Simulation summary

VO (Pm-3m) / LDA / lowest optical-branch frequency at the BZ center (negative for an imaginary mode) 195.5 1/cm
wurtzite AlN (P6_3mc), -0.5% biaxial strain parallel to (10-10) / PBE+D3(BJ) / average electron effective mass 0.32 m_e
CaNi2P2 (I4/mmm) / PBEsol / intrinsic resistivity at 300 K 12 μΩ cm
Al3P2As (P3m1) / PET-OMat-S (machine-learned potential) / lowest optical-branch frequency at the BZ center (negative for an imaginary mode) 74.93 1/cm / direction-averaged lattice contribution to the thermal conductivity at 300 K 47.28 W/(m·K) / κ_L (⊥ c, 300 K) 54.33 W/(m·K) / c-axis phonon thermal conductivity κ_ph at T = 300 K 33.19 W/(m·K) / average lattice thermal conductivity of the isotopically pure crystal at 300 K 47.28 W/(m·K)
Pt (Fm-3m), -0.8% uniaxial strain along [110] / PET-OMat-S (machine-learned potential) / total energy per atom referenced to zero strain 0.521 meV atom⁻¹ / uniaxial stress (tension positive) -1.358 GPa
tetragonal YC2 / r2SCAN / average volume per atom 14 A^3/atom [experimental value: volume 13.95 Å³/atom (diffraction)]
B2 NiAl / PBE / electronic density of states near the Fermi level (within about 0.2 eV) 0.427 states/eV per atom / average electron speed at the Fermi level 6.885 10⁵ m/s / arithmetic mean of the Voigt and Reuss shear moduli 70.72 GPa / modulus of elasticity (Hill average) 184.8 GPa / elastic constant C11 203.0 GPa / elastic constant C12 137.7 GPa [experimental value: shear modulus 71.5 GPa (polycrystal, 295 K), Young's modulus 206 GPa (B2), C11 211.5 GPa (B2), C12 143.2 GPa (B2)]
PbTe (P-6m2) / r2SCAN / calculated electronic band gap 0.0 eV [experimental value: PbTe (phase not stated): band gap 0.3 eV (298 K, from conductivity slope or optical absorption edge, not stated which)]
KLiSe (P4/nmm) / PET-OMat-S (machine-learned potential) / direction-averaged lattice contribution to the thermal conductivity at 300 K 2.837 W/(m·K) / κ_L (⊥ c, 300 K) 3.379 W/(m·K) / c-axis phonon thermal conductivity κ_ph at T = 300 K 1.755 W/(m·K) / average lattice thermal conductivity of the isotopically pure crystal at 300 K 2.947 W/(m·K)
YVO4 (I41/amd) / PBEsol / average volume per atom 13 A^3/atom [experimental value: volume 13.28 Å³/atom (diffraction)]
LaZn3 (Pm-3m) / rev-vdW-DF2 / average volume per atom 22 A^3/atom
ordered Sc0.5Ga0.5N (R-3m) / LDA / bulk modulus B 245 GPa
CsCl-type ScCu / PBEsol / total EPC strength λ 0.410 / electron mean free path λ (300 K) 4.722 nm
AgCuSn (F-43m) / r2SCAN / elastic constant C44 24.58 GPa / free-carrier plasma energy averaged over all directions 8.367 eV / (ρλ)_avg over directions 8.592 10⁻¹⁶ Ω m² / Poisson's ratio (Voigt–Reuss–Hill average) 0.378 / longitudinal acoustic velocity (polycrystalline average) 3.764 km/s / shear sound speed (polycrystalline) 1.670 km/s
SrGaSiH (P3m1) / PET-OMAD-S (machine-learned potential) / arithmetic mean of the Voigt and Reuss shear moduli 38.80 GPa / modulus of elasticity (Hill average) 93.27 GPa / elastic constant C11 132.9 GPa / elastic constant C12 35.95 GPa / elastic constant C13 26.06 GPa / elastic constant C33 62.06 GPa
ordered W0.5Mo2.5Pt (P-4m2) / PBEsol / electronic density of states near the Fermi level (within about 0.2 eV) 0.911 states/eV per atom / arithmetic mean of the Voigt and Reuss shear moduli 99.28 GPa / modulus of elasticity (Hill average) 267.9 GPa / elastic constant C11 544.5 GPa / elastic constant C12 172.7 GPa / elastic constant C13 169.4 GPa